Compound; Space group; Case; Functional; Remark; Result; measured
KNa2ZnH5; Immm; -; WC; -; computed bandgap 0.7 eV; -
Cu2P; Fm-3m; -; LDA; -; lowest zone-center optical phonon frequency (negative if imaginary) 162.2 1/cm; -
Al3Rh; No. 223; -; PBEsol+DMFT; -; "long-time d-shell moment in the paramagnet (maximum over sites) 0.030 μ_B; largest instantaneous d-shell magnetic moment 1.148 μ_B; quasiparticle mass enhancement factor m*/m_b 1.042"; -
LiSmS2; R-3m; -; GGA-PBEsol; -; average volume per atom 20 A^3/atom; -
Mo2TaTi; No. 216; -; HISS+SOC; -; average volume per atom 16 A^3/atom; -
GaAl3InCuO8; No. 160; -; HSE; -; computed lowest direct bandgap 1.461 eV; -
defect chalcopyrite manganese gallium selenide; -; (001) plane strained biaxially by -3.6%; B3LYP; -; "maximum local spin moment 4.484 μ_B; E_strain 10.64 meV atom⁻¹; mean biaxial stress (tension positive) -1.842 GPa"; unstrained MnGa2Se4 (I-4): ordered moment 4.8 μB (for Mn, neutron powder diffraction at 4.2 and 3 K)
MoTi2C; No. 12; -; MACE-MPA-0 (machine-learned potential); -; "Voigt–Reuss–Hill shear modulus 60.03 GPa; E_VRH 161.6 GPa; Poisson's ratio (Voigt–Reuss–Hill average) 0.346; longitudinal sound speed in the polycrystalline material 6.329 km s⁻¹; isotropic aggregate V_S 3.069 km s⁻¹; elastic-constant Debye temperature T_D 433.7 K"; -
Zn6Se5S; No. 157; -; GGA-PBEsol; -; bulk modulus B 67 GPa; -
ScLa2Cs3S6; No. 8; -; PET-MAD-S 1.6+D3(BJ) (machine-learned potential); -; "Voigt–Reuss–Hill shear modulus 20.37 GPa; E_VRH 52.64 GPa; frequency of the highest optical mode at Γ in the computed cell 265.7 1/cm; mixing energy relative to CsScS2 and CsLaS2 in the R3m structure 23.28 meV atom⁻¹; Poisson's ratio (Voigt–Reuss–Hill average) 0.292; longitudinal sound speed in the polycrystalline material 4.044 km s⁻¹"; -
TiTlAuAg2S4; No. 111; -; mBEEF; -; computed lowest direct bandgap 1.946 eV; -
NaAsS2; No. 15; -; GGA-PBEsol; -; bulk modulus B 26 GPa; -
AlB2P2As; Imm2; +1% biaxial strain in the (100) plane; r²SCAN; -; average volume per atom 15 A^3/atom; -
GaInZn4O7; No. 194; -; PBE0; -; computed lowest direct bandgap 3.499 eV; -
chalcopyrite-type CuPN2; -; under uniaxial strain of -3.6% in the [001] direction; GGA-PBEsol; -; "E_strain 8.129 meV atom⁻¹; uniaxial stress (+ tensile, − compressive) -7.313 GPa"; -
Pd2ZrO6; No. 162; under uniaxial strain of +1% in the [1-100] direction; GGA-PBEsol; without LO-TO splitting; highest optical phonon frequency at Γ 714 1/cm; -
Mo3Nb5; No. 123; P = 4.5 GPa; HSE12s; -; computed bandgap 0.0 eV; -
Hg3Se2Te; C2; -; PET-OMat-S+D3(BJ) (machine-learned potential); -; average volume per atom 28 A^3/atom; -
Cu4RhNb; No. 216; P = 6 GPa; HSE; -; lowest zone-center optical phonon frequency (negative if imaginary) 92.06 1/cm; -
AlZnPdRh; No. 99; -; r²SCAN; -; "lattice parameter a 3.021 Å; c-axis length 5.957 Å; ρ_calc 9.213 g/cc; average nearest-neighbor distance ⟨d_NN⟩ 2.582 Å; shortest Zn–neighbor distance in the first coordination shell 2.611 Å; longest Zn bond length in the first coordination shell 3.073 Å"; -
α-Sr2VO4; I4/mmm; +1.6% biaxial strain in the (100) plane; MACE-MPA-0 (machine-learned potential); -; lowest zone-center optical phonon frequency (negative if imaginary) 91.66 1/cm; -
Sr2BaO3; No. 71; -; rigid-ion Morse (force field); -; "Voigt–Reuss–Hill shear modulus 21.86 GPa; E_VRH 57.96 GPa; Poisson's ratio (Voigt–Reuss–Hill average) 0.326; longitudinal sound speed in the polycrystalline material 4.048 km s⁻¹; isotropic aggregate V_S 2.058 km s⁻¹; elastic-constant Debye temperature T_D 255.8 K"; -
WRhAl; P3112; -; HISS+SOC; -; average volume per atom 14 A^3/atom; -
La2AuSi; Amm2; -; r²SCAN; -; "ρ_calc 7.635 g/cc; average nearest-neighbor distance ⟨d_NN⟩ 2.999 Å; lattice parameter a 4.439 Å; cell parameter along the b axis 4.367 Å; c-axis length 11.28 Å; mean bond length between the Au site and its 2 nearest neighbours 2.810 Å"; -